Computed values

In the lab, unstrained InGaO3 (P63/mmc) shows a volume of 11.42 Å³/atom (diffraction).
Task: estimate the PBEsol result for hexagonal InGaO$_3$ (space group P6$_3$/mmc) (+0.8% uniaxial strain parallel to [0001]).
Answer: mean atomic volume 11.6 Å3/atom